Simulation summary

Within DFT-PBEsol, Pd₇Zr₄Ge₆ (space group Im3̄m, #229) is found to have a volume of 16.3 Å³/atom.
Within rev-vdW-DF2, BiAs₂InSe₂Te₄ (space group Pm, #6) (-3% (001) biaxial strain) is found to have a volume of 28.2 Å³/atom.
Within vdW-DF3-opt1, CO₂ (space group P4₂/mnm, #136) (at a pressure of 2 GPa) is found to have a volume of 11.8 Å³/atom. Measurements on CO2 (Pa-3) at ambient pressure find a volume of 14.82 Å³/atom (150 K, diffraction).
Within DFT-HSE06, PdTiNi2Ge2 (space group P-6m2) is found to have a volume of 13.7 Å³/atom.
Within r2SCAN+rVV10, HgPbTe₂ (space group Amm2, #38) (at a pressure of 4 GPa) is found to have a volume of 28.7 Å³/atom.
PtFe₇ (space group Cmmm, #65) was studied in PET-OMat-S (machine-learned potential), where its volume equals 12.3 Å³/atom.
ZrCoCsF₇ (space group Cmcm, #63) was studied in PBE+U, where its volume equals 15.7 Å³/atom.
Ag₃GeS₄ (space group Pmn2₁, #31) (uniaxial strain ∥ [001]: -2%) was studied in DFT-PBEsol, where its volume equals 21.4 Å³/atom.
Within DFT (LDA), CoPd₂Mn (space group I4/mmm, #139) is found to have a volume of 12.8 Å³/atom.
SnCuSb₂ (space group I4̄2d, #122) (+0.75% (001) biaxial strain) was studied in DFT-r2SCAN, where its volume equals 29.7 Å³/atom.
Within PET-OMat-S (machine-learned potential), Hg₂ZnMgSeTe₃ (space group Pm, #6) is found to have a volume of 32.4 Å³/atom.
Within HISS, RuHf₂Ge (space group P2₁/m, #11) is found to have a volume of 18.3 Å³/atom.
Ti₃HfO₈ (space group Cm, #8) (+2% (001) biaxial strain) was studied in DFT-PBEsol, where its volume equals 12.2 Å³/atom.
CSe₂ (space group Pa3̄, #205) was studied in optB88-vdW, where its volume equals 29.7 Å³/atom.
Within DFT-PBEsol, BaSbO₃ (space group C2/m, #12) (uniaxial strain ∥ [001]: +1.5%) is found to have a volume of 15.1 Å³/atom.
Within DFT-PBEsol, CoGeO₃ (space group R32, #155) (without spin polarization) is found to have a volume of 9.4 Å³/atom. Experimentally, CoGeO3 (C2/c) has a volume of 11.11 Å³/atom (diffraction).